double perovskite strontium magnesium molybdate [I4/m] was studied in DD-r²SCANH with spin-orbit coupling, where its computed electronic band gap equals 4.34 eV. Experimentally, it has a band gap of 2.7 eV (powder, diffuse reflectance).
BiCs2H [Cmcm] was studied in DFT-r2SCAN, where its computed electronic band gap equals 0.95 eV.